DFT results

- Sc2CrC2 in C2/m, Lu substituting for Sc (4-fold site), 1 in 12: DFT-HSE06 DOS within ~0.4 eV of E$_{F}$ 0.394 states/eV per atom
- (11$\bar{2}$0)-oriented rhombohedral HgSnBi$_{2}$ surface in R$\bar{3}$m, no. 166, 8.8-Å-thick slab: optB86b-vdW calculated bandgap energy 0.00 eV
- (001)-oriented cubic MoAl surface in Fd$\bar{3}$m, no. 227, 6.2-Å-thick slab: EAM (force field) surface energy 1.64 J/m2
- G-phase MnAl$_{12}$, iron-for-manganese substitution (FeMn), on 1 of 4 sublattice sites: DFT-HSE06 DOS within ~0.4 eV of E$_{F}$ 0.229 states/eV per atom
- (11$\bar{2}$0)-oriented trigonal HgBi$_{2}$ surface in P$\bar{3}$m1, no. 164, 9.0-Å-thick slab: DFT-r2SCAN surface energy 0.28 J/m2
- (010)-oriented rhombohedral CsPbAs surface in R3m, no. 160, 6.5-Å-thick slab: DFT-HSE06 surface energy 0.26 J/m2
- hexagonal TaNbV$_{2}$N$_{4}$ in P$\bar{6}$m2, no. 187: vdW-DF-cx DOS within ~0.4 eV of E$_{F}$ 0.321 states/eV per atom
- monoclinic SnGe$_{2}$Si$_{13}$ in Cm, no. 8, neutral silicon-site vacancy (VSi) (site 6 of 9), 32-atom supercell, elemental reference states: DFT (LDA) (remark: doubtful: it includes the strain energy of another functional's geometry) defect formation energy 2.21 eV
- monoclinic MgWO$_{4}$: PBE0 calculated largest energy gap near the Fermi level 5.613 eV, calculated HOMO-LUMO gap 5.613 eV; vs expt.: optical gap = 4.17 eV (at an unstated temperature, by ultraviolet–visible spectroscopy, on a sample made by solid-state reaction)
- tetragonal Ca$_{2}$MgZnN in P4/mmm, no. 123: HSE12s (remark: doubtful: the cell and its end members may not have kept one structure) mixing energy relative to Ca$_{3}$ZnN and Mg$_{3}$ZnN in the Pm$\bar{3}$m structure 7.401 meV/atom
- Mg2STe in R3m, (11-20) surface, 10.6 Å film: DFT-HSE06 VBM depth below vacuum 6.06 eV
- (10$\bar{1}$0)-oriented hexagonal Ti$_{2}$Al surface in P6$_{3}$/mmc, no. 194, 11.7-Å-thick slab: DFT-PBEsol WF 3.94 eV
- tetragonal TiNbMoZn in P4mm, no. 99: SevenNet-l3i5 (machine-learned potential) mean atomic volume 16.3 Å^3/atom
- orthorhombic MgHf$_{2}$In$_{3}$ in Cmmm, no. 65: DFT-r2SCAN a 4.192 Å, cell parameter along the b axis 13.65 Å, unit cell dimension c 4.469 Å
- monoclinic La$_{3}$In$_{2}$Ga$_{2}$ in C2/m, no. 12: DFT-HSE06 (remark: doubtful: it includes the strain energy of another functional's geometry) ΔH$_{f}$ -0.68 eV per atom
- monoclinic V$_{5}$S$_{8}$ in C2/m, no. 12: DFT-r2SCAN largest atomic spin magnetic moment 1.929 Bohr magnetons; vs expt.: ordered moment = 1.5 μB (for V, neutron diffraction)
- (100)-oriented tetragonal Sc$_{2}$CuGa$_{2}$ surface in P4/mbm, no. 127, 6.4-Å-thick slab: HSE12s calculated bandgap energy 0.00 eV
- orthorhombic Ca$_{4}$Al$_{3}$Si in Pmm2, no. 25, neutral antisite aluminum on the silicon sublattice (AlSi), 32-atom supercell: DFT-r2SCAN average outward displacement of the defect's nearest neighbors 0.037 Å, maximum host-atom displacement 0.084 Å
- Cs$_{4}$KH$_{5}$, film with its surfaces parallel to the (11$\bar{2}$0) planes, slab thickness of about 9 Å, indexed in the ordered cell, Cs atoms nearest the surface replaced with Rb: DFT-PBEsol VBM depth below vacuum 3.27 eV
- CaGeO$_{3}$ perovskite in Pnma, no. 62, phosphorus-for-oxygen substitution (PO) (4-fold site), on 1 of 24 sublattice sites: DFT-PBEsol total spin magnetic moment of the cell 1 Bohr magnetons, largest atomic spin magnetic moment 0.392 Bohr magnetons
- Ga2AlP3 in C2, (100) surface, 17.3 Å film: HSE06@PBE electron affinity 4.03 eV
- RbK2OCl in P4/mbm, #127: DFT-r2SCAN bulk elastic modulus 21 GPa
- tetragonal La$_{2}$Pt$_{4}$InSi$_{3}$ in P$\bar{4}$m2, no. 115, neutral platinum-site vacancy (VPt) (site 2 of 3), 30-atom supercell, elemental reference states: MACE-MPA-0 (machine-learned potential) defect formation energy 1.96 eV
- monoclinic HfSe$_{3}$ in P2$_{1}$/m, no. 11, vanadium-for-hafnium substitution, on 1 of 8 sublattice sites: rVV10 a 5.420 Å, cell parameter along the b axis 3.735 Å, unit cell dimension c 9.517 Å, average nearest-neighbor distance at the 8-coordinate dopant site 2.682 Å, ΔV$_{atom}$/V$_{atom}$ -2.035 %